Within DFT-PBEsol, Co2 Fe1 Ni3 (C2/m) (at 20 GPa) is found to have a d_max from Ni to its first coordination shell of 2.426 Å and a ΔV/V_0 of -7.088 %.
Within DFT-PBE, Cu2 Ga1 In1 O4 (P-3m1) (+0.8% biaxial strain in the (10-10) plane) is found to have a volume of 12.9 Å³ per atom.
Ag1 Pt1 Ru3 (R3m) was studied in DFT-PBE, where its volume equals 14.9 Å³ per atom.
Br1 I2 Na3 (P-3m1) (+2% biaxial strain in the (0001) plane) was studied in DFT-PBE, where its volume equals 32.8 Å³ per atom.
Within MACE-MPA-0+D3(BJ) (machine-learned potential), Sn2GeSe6 (P-31m) is found to have a compression modulus of 26 GPa.
Mo1 O9 W2 (Cmmm) (+2% biaxial strain in the (001) plane) was studied in HSE06@PBE, where its theoretical minimum direct band gap equals 2.418 eV.
Within PBE+U, Eu5 Mn2 Si6 (R-3m) is found to have a ΔE_f of -0.08 eV/atom.
1T-hafnium diselenide was studied in GW (G0W0 from PBE), where its theoretical electronic band gap equals 0.95 eV. As measured, it has a band gap of 1.13 eV (CdI2 type, indirect, optical absorption).
C1 Hf1 N1 Zr1 (R3m) (-0.75% biaxial strain in the (0001) plane) was studied in DFT-PBEsol, where its relative change in the (0001) interplanar spacing equals 0.467 %.
gamma-tungsten trioxide (-0.8% biaxial strain in the (001) plane) was studied in PET-OMat-S (machine-learned potential) (remark: doubtful), where its E_strained − E_unstrained equals 1.127 meV per atom and its mean in-plane stress σ_∥ (positive = tensile) equals -1.037 GPa.
Within DFT-PBEsol, SrHfBi2Sb2 (Aem2) (-1.5% biaxial strain in the (100) plane) is found to have an electronic density of states near the Fermi level (within about 0.4 eV) of 0.530 states/eV per atom and a mean in-plane stress σ_∥ (positive = tensile) of -1.658 GPa.
Within DFT-PBEsol, Nb5P6 (P63/mcm) is found to have a theoretical density of 5.989 g/cm^3, an average nearest-neighbor distance ⟨d_NN⟩ of 2.484 Å, a lattice parameter a of 6.008 Å, a c of 11.54 Å and a mean bond length between the P site and its 5 nearest neighbours of 2.503 Å.
Within DFT (r2SCAN), Nb4AlN5 (C2/m) (-1% biaxial strain in the (100) plane) is found to have a lattice parameter a of 10.42 Å, a b of 3.029 Å, a c of 7.415 Å, a theoretical density of 7.580 g/cm^3, an average nearest-neighbor distance ⟨d_NN⟩ of 2.075 Å and a minimum first-shell coordination distance d_min of Al of 1.948 Å.
Within DFT-PBE, a freestanding sheet of Hg1 I4 Zn1 is found to have an average nearest-neighbor distance ⟨d_NN⟩ of 2.624 Å, a thickness between the outermost atoms of 3.523 Å, a lattice parameter a of 4.795 Å, a b of 7.259 Å and an average distance from the I site to its first coordination shell of 2.964 Å.
Within PBE+U, Fe1 O6 Sr3 Ti1 (R-3c) is found to have a largest atomic spin magnetic moment of 3.740 Bohr magnetons.
Within DFT-PBE, Cd4 S5 Zn1 (Imm2) is found to have a lowest zone-center optical phonon frequency (negative if imaginary) of 42.67 cm⁻¹.
Within DFT (r2SCAN), Co1 Mn1 Ni1 Pd1 (Pmmm) (-3% biaxial strain in the (100) plane, other dimensions held) is found to have an electronic density of states near the Fermi level (within about 0.2 eV) of 0.517 states/eV per atom, a mean Fermi velocity ⟨v_F⟩ of 4.793 10⁵ m/s, a spin polarization ratio near the Fermi energy of -46.26 % and a largest atomic spin magnetic moment of 3.662 Bohr magnetons.
Within PET-OMat-S (machine-learned potential), BaSrV2O6 (P4/mmm) is found to have a compression modulus of 158 GPa.
A freestanding sheet of S3 Si1 Zn1 was studied in DFT-PBE (remark: doubtful), where its E_vac − E_F equals 5.24 eV.
Within DFT-PBEsol, rock-salt silicon carbide (Fm-3m) is found to have a lattice parameter a of 4.037 Å, a theoretical density of 4.048 g/cm^3, an average nearest-neighbor distance ⟨d_NN⟩ of 2.018 Å, a minimum first-shell coordination distance d_min of Si of 2.018 Å and a d_max from Si to its first coordination shell of 2.018 Å. In experiments on SiC (α (hexagonal), P63mc), the density is 3.21 g/cm³.
Sr2CoGeSi2 (Fmmm) was studied in DFT-PBE, where its lattice parameter a equals 8.242 Å, its b equals 9.453 Å and its c equals 14.28 Å.
TaNbN2 (P-6) (-3% biaxial strain in the (0001) plane) was studied in DFT-PBEsol, where its theoretical electronic band gap equals 0.00 eV.
Co1 Fe2 Pd3 (Amm2) was studied in PET-OMat-S (machine-learned potential), where its volume equals 13.7 Å³ per atom.
Within DFT-PBE, Ti2N (R-3m) (remark: without LO-TO splitting) is found to have an ω_max(Γ) of 606 cm⁻¹.
Within DFT (r2SCAN), Ge1 O8 Si2 Sn1 (P3) (remark: doubtful) is found to have a reciprocal of the direction-averaged inverse hole effective mass of 2.618 mₑ.
Within PBE+D3(BJ), Ga1 In3 S2 Se2 (P3m1) (+4.5% biaxial strain in the (0001) plane, other dimensions held) is found to have an average nearest-neighbor distance ⟨d_NN⟩ of 2.604 Å, a minimum first-shell coordination distance d_min of S of 2.499 Å and a d_max from S to its first coordination shell of 2.580 Å.
C8 Pb1 Si7 (P3m1) (at 5 GPa) was studied in DFT-PBEsol, where its volume equals 10.9 Å³ per atom.
TiTa2NbSi8 (Pmm2) was studied in MACE-MPA-0 (machine-learned potential), where its compression modulus equals 166 GPa.
Ge4 Si4 Ti3 Zr1 (C2) was studied in DFT (r2SCAN), where its electronic density of states near the Fermi level (within about 0.4 eV) equals 0.341 states/eV per atom.
cubic perovskite silver niobate was studied in DFT (LDA), where its volume equals 12.1 Å³ per atom. Measurements on AgNbO3 (Pbcm) find a volume of 12.15 Å³/atom (292 K, diffraction).
Hf1 Nb1 O8 Zr2 (Pmm2) (-1.5% uniaxial strain along [100]) was studied in DFT-PBE, where its E_strained − E_unstrained equals 1.800 meV per atom and its stress along the uniaxial loading direction (positive for tension) equals -3.616 GPa.
Within LAK, Hf1 N4 Ta1 Zr2 (P4mm) (on the lattice of HfZr2VN4) is found to have an electronic density of states near the Fermi level (within about 0.2 eV) of 0.322 states/eV per atom.